- chalcopyrite ZnSnSb2(110) surface, 6.7 Å film: HSE06 computed energy band gap 0.28 eV [measured: bulk ZnSnSb2 (chalcopyrite, I-42d): band gap 0.4 eV]
- MoGeSi(100) surface in Pmn2_1, no. 31, 5.0 Å film: LDA DOS near EF (about ±0.2 eV) 0.609 states/eV per atom
- SnSiC2 in P3m1, (11-20) surface, 6.7 Å film: PBE average nearest-neighbour interatomic distance 1.938 Å, film thickness (nucleus to nucleus) 5.581 Å, separation of the closest pair of atoms 1.762 Å
- NiAgIn3 in P3m1, (11-20) surface, 4.6 Å film: PBEsol (remark: doubtful: it includes the strain energy of another functional's geometry) E_surf 0.80 J/m^2
- Mo2WSe3Te3 in Cm, no. 8: HSE06 computed energy band gap 1.22 eV
- BeTa2 in I4/mcm, no. 140, neutral vacant beryllium site, 24-atom cell, Ta-rich: PBE (remark: doubtful: it includes the strain energy of another functional's geometry) defect formation energy 1.83 eV
- In3GaAlP5 in R3m: PBEsol formation energy -0.29 eV atom⁻¹
- NbP(110) surface in I4_1md, no. 109, 5.9 Å film: PBE work function φ 3.83 eV
- Ca4CTeI2(010) surface in C2/m, no. 12, 10.4 Å film: PBE E_vac − E_CBM 2.33 eV
- Pt2Pd2GeSi in Cm, no. 8: r2SCAN DOS near EF (about ±0.4 eV) 0.283 states/eV per atom
- Zr2CSn MAX phase(11-20) surface, 8.4 Å film: PBEsol DOS near EF (about ±0.2 eV) 0.500 states/eV per atom
- Hf2Au(001) surface in I4/mmm, no. 139, 11.6 Å film: PBEsol DOS near EF (about ±0.2 eV) 1.399 states/eV per atom
- InGaAl2N4 in I-4, no. 82: SevenNet-l3i5 (machine-learned potential) formation energy -0.80 eV atom⁻¹
- diamond cubic Si in Fd-3m, (110) surface, 9.6 Å film, hydrogen-capped: PET-OMat-S (machine-learned potential) surface energy referenced to the bulk and molecular H2 0.086 J/m^2
- Cd2SSe in P-4m2, P substituting for Se, 1 in 8: PBEsol substitutional energy 2.10 eV
- PbCaH4 in Pmn2_1, no. 31: PBE DOS near EF (about ±0.4 eV) 0.034 states/eV per atom
- TaW(010) surface in Cmmm, no. 65, 9.2 Å film: RPBE DOS near EF (about ±0.2 eV) 0.822 states/eV per atom
- InAlAsP in Pmm2, no. 25, neutral vacant indium site, 32-atom cell: PBEsol (remark: doubtful: the moment doesn't fit the electron count, so bands are partly filled on this k-mesh) computed widest band gap in the vicinity of the Fermi level 0.697 eV, computed energy separation between the highest filled and lowest empty states 0.000 eV
- tetragonal SnO: rev-vdW-DF2 cell volume per atom 17.9 Å^3/atom [measured: volume 17.48 Å³/atom (diffraction)]
- Ag3Sn, slab model of the (100) surface, about 7 Å thick, with Ni for the outermost Ag: LDA (remark: doubtful) DOS near EF (about ±0.2 eV) 0.728 states/eV per atom
- CuCrS2 in R3m, no. 160, under +3% of biaxial strain in the (0001) plane: LDA computed energy separation between the highest filled and lowest empty states 0.035 eV
- ScInN2 in P4/mmm: LDA hole effective mass (harmonic mean over directions) 0.507 m_e, Hill-averaged shear modulus GH 127.6 GPa, polycrystalline Young's modulus (Hill) 318.1 GPa, C11 405.8 GPa, C12 96.32 GPa
- AgCuIn6(110) surface in C2/m, no. 12, 3.9 Å film: PBEsol computed energy band gap 0.00 eV
- As2S3 in P-1, no. 2, isolated sheet, 2 layers: PBE+D3(BJ) E_vac − E_CBM 3.61 eV